Simulation summary

Formula & Symmetry & Case & lab value & Theory & Remark & Result \\
\hline
Cd3ZnS2Se2 & Cmm2 & - & - & GGA-PBEsol & - & unit-cell edge length a 8.222 angstrom; unit-cell parameter b 8.282 angstrom; c-axis length 5.835 angstrom; ρ_calc 5.221 g cm⁻³; average nearest-neighbor distance 2.443 angstrom \\
strontium selenogallate & Cccm, orthorhombic & +2.4% biaxial strain in the (010) plane, other dimensions held & - & r²SCAN & - & harmonic average of the effective mass of holes over crystal directions 0.723 m0; strain energy 8.600 meV atom⁻¹; mean in-plane stress (negative in compression) 2.058 GPa \\
WMo2 & Fmmm & +1.2% shear strain between [100] and [001] & - & GGA-PBEsol & - & average nearest-neighbor distance 2.700 angstrom; d_min(W–first shell) 2.707 angstrom; distance from tungsten to the furthest atom in its first coordination sphere 2.737 angstrom \\
iron arsenide & F-43m, cubic & - & - & DFT-LDA & without LO-TO splitting & highest phonon wavenumber at q = 0 (without LO–TO splitting) 346 cm⁻¹ \\
TaSbO5 & I4mm & - & - & r²SCAN & - & V/N 18.4 A^3/atom \\
Ca2TiSnO6 & R3m & on the lattice of Pb2TiSnO6 & - & GGA-PBE & doubtful & mean Ca-site bond distance (CN = 3) 2.426 angstrom \\
TiZrTe4 & P2/m, monoclinic & +2.4% uniaxial strain along [010] & - & DFT-LDA & - & mean density of states in a window of roughly ±0.2 eV centred on EF 0.381 states/eV per atom \\
magnesium telluride & P63mc, hexagonal & - & - & GGA-PBEsol & - & lowest q = 0 optical phonon frequency ν_opt (minus sign if imaginary) 28.44 cm⁻¹ \\
In3AsSb2 & I-4m2, tetragonal & +1.5% biaxial strain in the (100) plane, other dimensions held & - & GGA-PBEsol & - & theoretical VBM–CBM gap 0.00 eV \\
TaNbS2F4 & P4/mmm, tetragonal & -2% uniaxial strain along [100] & - & GGA-PBEsol & - & mean density of states in a window of roughly ±0.2 eV centred on EF 0.416 states/eV per atom; strain energy 7.260 meV atom⁻¹; σ_uniaxial (tensile > 0) -5.971 GPa \\
MoFe2Al & I4/mmm, tetragonal & - & - & DFT-LDA & - & net magnetization 0.00 μB per atom \\
CaCdCo4O8 & F-43m, cubic & - & - & HSE & - & theoretical direct band gap 3.683 eV \\
PbGe & F-43m & at 4 GPa & - & GGA-PBEsol & - & N(EF) 0.133 states/eV per atom \\
WMoO6 & Amm2, orthorhombic & at 3 GPa & - & vdW-DF2 & - & electron band mass 0.44 m0 \\
NbWSi4 & C2/m, monoclinic & +0.75% biaxial strain in the (100) plane & - & GGA-PBE & - & mean density of states in a window of roughly ±0.2 eV centred on EF 0.266 states/eV per atom; strain energy 1.912 meV atom⁻¹; mean in-plane stress (negative in compression) 3.058 GPa \\
PdAuAg6In4 & Cm, monoclinic & - & - & PET-OMat-S (machine-learned potential) & - & V/N 19.1 A^3/atom \\
ZnCd2S2Se & P3m1, trigonal & - & - & GGA-PBE & - & V/N 25.2 A^3/atom \\
VPtS4 & P2/m, monoclinic & at 0.5 GPa & - & r2SCAN+D3(BJ) & - & mean density of states in a window of roughly ±0.2 eV centred on EF 0.436 states/eV per atom; DOS spin polarization near EF 62.95 %; highest spin magnetic moment among all atomic sites 1.214 μ_B \\
Hg3STe2 & P3m1, trigonal & - & - & GGA-PBEsol & - & unit-cell edge length a 4.465 angstrom; c-axis length 10.94 angstrom; ρ_calc 7.816 g cm⁻³; average nearest-neighbor distance 2.684 angstrom; d_min(S–first shell) 2.538 angstrom; distance from sulfur to the furthest atom in its first coordination sphere 2.661 angstrom \\
alpha-titanium nitride bromide & Pmmn, orthorhombic & - & volume 18.26 Å³/atom (diffraction) & PET-OMAD-S+D3(BJ) (machine-learned potential) & - & V/N 17.0 A^3/atom \\
silica & Ima2, orthorhombic & +1% biaxial strain in the (001) plane & - & revPBE+D3 & doubtful: it relaxed to a cell whose proportions differ from the given one's by over 8% & harmonic average of the effective mass of holes over crystal directions 3.247 m0; strain energy 1.635 meV atom⁻¹; mean in-plane stress (negative in compression) 1.515 GPa \\
RuCo4Si10 & I4/mmm, tetragonal & - & - & GGA-PBEsol & - & mean density of states in a window of roughly ±0.4 eV centred on EF 0.400 states/eV per atom \\
In2GaP3 & Imm2, orthorhombic & - & - & DFT-LDA & - & V/N 23.1 A^3/atom \\
Sn4SiGe3 & Pm, monoclinic & - & - & GGA-PBEsol & - & E_form 0.05 eV atom⁻¹ \\
Hf3ZrO8 & P-42m, tetragonal & +1% uniaxial strain along [001] & - & PET-MAD-S 1.6 (machine-learned potential) & - & V/N 11.2 A^3/atom \\
monoclinic indium monoselenide & - & +3.6% biaxial strain in the (001) plane & unstrained InSe (gamma (layered), R3m): highest zone-centre phonon 227 cm⁻¹ (Raman) & PBE+D3(BJ) & without LO-TO splitting & highest phonon wavenumber at q = 0 (without LO–TO splitting) 196 cm⁻¹ \\
Al8P7As & R3 & - & - & MACE-MPA-0 (machine-learned potential) & - & E_form -0.44 eV atom⁻¹ \\
MgZn3O4 & Amm2, orthorhombic & - & - & PBE+D3(BJ) & - & electron band mass 0.23 m0 \\
TiWCu2 & P4mm, tetragonal & - & - & SevenNet-0 (machine-learned potential) & doubtful: it relaxed to a cell whose proportions differ from the given one's by over 8% & V/N 13.9 A^3/atom \\
Pb2ZrTiO6 & R3m & - & - & GGA-PBEsol & doubtful & electron band mass 1.19 m0 \\
Sc2In3AlN6 & Amm2, orthorhombic & +3% uniaxial strain along [010] & - & PET-MAD-S 1.6 (machine-learned potential) & - & strain energy 7.118 meV atom⁻¹; σ_uniaxial (tensile > 0) 6.229 GPa \\
Ti3NiSi4 & Pm, monoclinic & +0.5% uniaxial strain along [010] & - & DFT-LDA & - & mean density of states in a window of roughly ±0.2 eV centred on EF 0.483 states/eV per atom; strain energy 0.046 meV atom⁻¹; σ_uniaxial (tensile > 0) 0.317 GPa \\